{"formula": "Cu3Au-type PdCu3", "xc": "MACE-MPA-0 (machine-learned potential)", "remark": "without LO-TO splitting", "highest-frequency Γ mode without LO–TO splitting [cm-1]": 226}
{"formula": "Ge2Si", "sg": "I-4m2, No. 119", "case": "+1% biaxial strain in the (001) plane", "xc": "PBEsol", "remark": "without LO-TO splitting", "highest-frequency Γ mode without LO–TO splitting [cm-1]": 395}
{"formula": "NaYMn2O6", "sg": "P-6m2, No. 187", "xc": "SevenNet-l3i5 (machine-learned potential)", "remark": "without LO-TO splitting", "highest-frequency Γ mode without LO–TO splitting [cm-1]": 686}
{"formula": "cuprite copper(I) oxide", "case": "+3% uniaxial strain along [111]", "xc": "rigid-ion Morse (force field)", "remark": "without LO-TO splitting", "highest-frequency Γ mode without LO–TO splitting [cm-1]": 702, "experimental value": "unstrained Cu2O (cuprite, Pn-3m): highest zone-centre phonon = 605 cm⁻¹ (single crystal, infrared reflectance with Kramers-Kronig transformation)"}
{"formula": "ilmenite sodium antimonate", "case": "-1% biaxial strain in the (0001) plane", "xc": "PBEsol", "remark": "without LO-TO splitting", "highest-frequency Γ mode without LO–TO splitting [cm-1]": 655}
{"formula": "rhombohedral aluminium fluoride", "xc": "PBEsol", "remark": "without LO-TO splitting", "highest-frequency Γ mode without LO–TO splitting [cm-1]": 694}
{"formula": "TaAg", "sg": "Cmmm, No. 65", "xc": "PET-OMat-S (machine-learned potential)", "remark": "without LO-TO splitting", "highest-frequency Γ mode without LO–TO splitting [cm-1]": 159}
{"formula": "tetragonal ZrOS", "sg": "P4/nmm", "xc": "PBEsol", "remark": "without LO-TO splitting", "highest-frequency Γ mode without LO–TO splitting [cm-1]": 568}
{"formula": "Sc2Se2Te", "case": "sheet, +2.4% biaxial strain in its plane", "xc": "PBE+SOC", "remark": "without LO-TO splitting", "highest-frequency Γ mode without LO–TO splitting [cm-1]": 248}
{"formula": "Al2Se2Te", "sg": "R-3m", "xc": "PBE+D3", "remark": "without LO-TO splitting", "highest-frequency Γ mode without LO–TO splitting [cm-1]": 352}
{"formula": "aluminum tantalate (AlTaO4)", "sg": "Cmmm, No. 65", "case": "-1% biaxial strain in the (100) plane", "xc": "PBE", "remark": "without LO-TO splitting", "highest-frequency Γ mode without LO–TO splitting [cm-1]": 833}
{"formula": "CoTa2O6", "sg": "C2/m", "xc": "CHGNet 0.3.0 (machine-learned potential)", "remark": "without LO-TO splitting", "highest-frequency Γ mode without LO–TO splitting [cm-1]": 805}
{"formula": "SiC2", "sg": "P-3m1", "case": "+1% biaxial strain in the (0001) plane", "xc": "PET-OMAD-S (machine-learned potential)", "remark": "without LO-TO splitting", "highest-frequency Γ mode without LO–TO splitting [cm-1]": 1144}
{"formula": "rock-salt KBr", "sg": "Fm-3m", "xc": "PBEsol", "remark": "without LO-TO splitting", "highest-frequency Γ mode without LO–TO splitting [cm-1]": 112, "experimental value": "KBr (Fm-3m): highest zone-centre phonon = 115 cm⁻¹ (film, far-infrared transmission)"}
{"formula": "HfTiSe4", "sg": "P21/m, No. 11", "xc": "MACE-MPA-0 (machine-learned potential)", "remark": "without LO-TO splitting", "highest-frequency Γ mode without LO–TO splitting [cm-1]": 211}
{"formula": "wurtzite indium nitride", "sg": "P63mc, No. 186", "xc": "SevenNet-l3i5+D3(BJ) (machine-learned potential)", "remark": "without LO-TO splitting", "highest-frequency Γ mode without LO–TO splitting [cm-1]": 567, "experimental value": "InN (F-43m): highest zone-centre phonon = 457 cm⁻¹ (film, Raman scattering)"}
{"formula": "Li2TiO3", "sg": "Immm", "case": "+1.12% shear strain between [001] and [100]", "xc": "PBEsol", "remark": "without LO-TO splitting", "highest-frequency Γ mode without LO–TO splitting [cm-1]": 617}
{"formula": "Pd2NiSi6", "sg": "I4/mmm, No. 139", "xc": "PET-OMat-S (machine-learned potential)", "remark": "without LO-TO splitting", "highest-frequency Γ mode without LO–TO splitting [cm-1]": 345}
{"formula": "PtPd2NiSi4", "sg": "Pm, No. 6", "xc": "SevenNet-0 (machine-learned potential)", "remark": "without LO-TO splitting", "highest-frequency Γ mode without LO–TO splitting [cm-1]": 367}
{"formula": "Ca3GeSe4", "sg": "Pmmm, No. 47", "xc": "PBEsol", "remark": "without LO-TO splitting", "highest-frequency Γ mode without LO–TO splitting [cm-1]": 230}
{"formula": "wurtzite InAs", "sg": "P63mc", "case": "+1% biaxial strain in the (11-20) plane, other dimensions held", "xc": "GFN1-xTB (tight binding)", "remark": "without LO-TO splitting", "highest-frequency Γ mode without LO–TO splitting [cm-1]": 224, "experimental value": "InAs (P63mc): highest zone-centre phonon = 217.2 cm⁻¹ (nanostructure, 78 K, Raman scattering)"}
{"formula": "Li2TaPO6", "sg": "P4/m", "xc": "PBE", "remark": "without LO-TO splitting", "highest-frequency Γ mode without LO–TO splitting [cm-1]": 928}
{"formula": "anti-CdI2-type tantalum hemicarbide", "case": "-1% biaxial strain in the (0001) plane", "xc": "PBE", "remark": "without LO-TO splitting", "highest-frequency Γ mode without LO–TO splitting [cm-1]": 661}
{"formula": "cubic perovskite BiAlO3", "sg": "Pm-3m, No. 221", "case": "at 4 GPa", "xc": "PBEsol", "remark": "without LO-TO splitting", "highest-frequency Γ mode without LO–TO splitting [cm-1]": 731}
{"formula": "osbornite (titanium nitride)", "xc": "GFN1-xTB (tight binding)", "remark": "without LO-TO splitting", "highest-frequency Γ mode without LO–TO splitting [cm-1]": 289}
{"formula": "platinum ditelluride (PtTe2)", "case": "sheet", "xc": "PBEsol", "remark": "without LO-TO splitting", "highest-frequency Γ mode without LO–TO splitting [cm-1]": 182}
{"formula": "InAlN2", "sg": "P3m1, No. 156", "case": "on the lattice of InGaN2", "xc": "LDA", "remark": "without LO-TO splitting", "highest-frequency Γ mode without LO–TO splitting [cm-1]": 688}
{"formula": "HfSi5N8", "sg": "Pm, No. 6", "xc": "GFN1-xTB (tight binding)", "remark": "without LO-TO splitting", "highest-frequency Γ mode without LO–TO splitting [cm-1]": 964}
{"formula": "TiSiO4", "sg": "R-3m", "xc": "PBE", "remark": "without LO-TO splitting", "highest-frequency Γ mode without LO–TO splitting [cm-1]": 1103}
{"formula": "MgZnSi2O6", "sg": "R3, No. 146", "xc": "PET-OMAD-S (machine-learned potential)", "remark": "without LO-TO splitting", "highest-frequency Γ mode without LO–TO splitting [cm-1]": 770}
{"formula": "hcp copper", "sg": "P63/mmc, No. 194", "xc": "GFN1-xTB (tight binding)", "remark": "without LO-TO splitting", "highest-frequency Γ mode without LO–TO splitting [cm-1]": 150}
{"formula": "CdAl2", "sg": "P-3m1", "xc": "LDA", "remark": "without LO-TO splitting", "highest-frequency Γ mode without LO–TO splitting [cm-1]": 269}